Calculated properties

NaMnF3 (Pnma)
functional: vdW-DF3-opt2
bulk modulus: 65 GPa

alpha-Al2O3 (R-3c)
functional: r2SCAN, Reuss's bound at 300 K
bulk modulus: 247 GPa
expt.: bulk modulus 253 GPa (corundum, adiabatic)

Pb (Fm-3m)
functional: PBE+D3
bulk modulus: 45 GPa
expt.: bulk modulus 44 GPa (298 K)

rock-salt CsF (Fm-3m)
functional: DFT (LDA)
bulk modulus: 34 GPa
expt.: bulk modulus 25 GPa (295 K, average of room-temperature measurements in Landolt-Börnstein)

spinel FeV2O4
functional: HSEsol
bulk modulus: 186 GPa

rhombohedral perovskite LaAlO3
functional: r2SCAN0
bulk modulus: 212 GPa
expt.: bulk modulus 195.8 GPa (average of Carpenter et al.'s measured elastic constants)

antifluorite Na2S (Fm-3m)
functional: RPBE
bulk modulus: 25 GPa
expt.: bulk modulus 49.4 GPa (antifluorite)

galena (PbS)
functional: PBEsol, Reuss's bound at 300 K, on the crystal relaxed again in that
bulk modulus: 56 GPa
expt.: bulk modulus 58.6 GPa (galena, 298 K, adiabatic, from single-crystal constants)

B4C (Cm)
functional: AM05
bulk modulus: 244 GPa
expt.: B4C (R-3m): bulk modulus 255 GPa

delta-MoN (P63mc)
functional: optB88-vdW
bulk modulus: 336 GPa
expt.: bulk modulus 345 GPa (powder, synchrotron X-ray diffraction in a diamond anvil cell)

Ti2AlC MAX phase (P63/mmc)
functional: LAK
bulk modulus: 148 GPa
expt.: bulk modulus 144 GPa (polycrystal, ultrasonic speeds of sound)

brownmillerite-type Ca2Fe2O5
functional: BLYP
bulk modulus: 113 GPa

zinc-blende InSb
functional: vdW-DF2
bulk modulus: 28 GPa
expt.: bulk modulus 46.7 GPa (298 K, from single-crystal elastic constants)

cubic BaTiO3 (Pm-3m)
functional: AM05
bulk modulus: 174 GPa
expt.: bulk modulus 200 GPa (cubic perovskite)

scheelite-type BaMoO4 (I41/a)
functional: PET-OMat, Reuss's bound at 300 K, on a structure that the potential relaxed and DFT didn't
bulk modulus: 50 GPa
expt.: bulk modulus 56 GPa (scheelite, high-pressure synchrotron powder X-ray diffraction)

Ti2GeC MAX phase (P63/mmc)
functional: LAK
bulk modulus: 161 GPa
expt.: bulk modulus 211 GPa (298 K, compression)

B6O (R-3m)
functional: revPBE
bulk modulus: 221 GPa
expt.: bulk modulus 228 GPa

goslarite (ZnSO4·7H2O)
functional: revPBE, Reuss's bound, as under hydrostatic pressure
bulk modulus: 15 GPa

zinc-blende CuCl (F-43m)
functional: RPBE
bulk modulus: 38 GPa
expt.: bulk modulus 39.3 GPa (sphalerite)

reedmergnerite (NaSi3BO8)
functional: revPBE+D3, Reuss's bound, as under hydrostatic pressure
bulk modulus: 67 GPa
expt.: bulk modulus 68.7 GPa (triclinic feldspar, B ordered in T1o, high-pressure powder X-ray diffraction)

KAl3(SO4)2(OH)6 (R-3m)
functional: optB88-vdW, Reuss's bound, as under hydrostatic pressure
bulk modulus: 60 GPa

Fe2SiO4 olivine
functional: DFT-HSE06
bulk modulus: 136 GPa
expt.: bulk modulus 134 GPa (fayalite)

CuSe3Br (Pmna)
functional: AM05
bulk modulus: 17 GPa

γ-Ge3N4 (Fd-3m)
functional: r2SCAN+rVV10
bulk modulus: 252 GPa
expt.: bulk modulus 322 GPa (laser ultrasonics)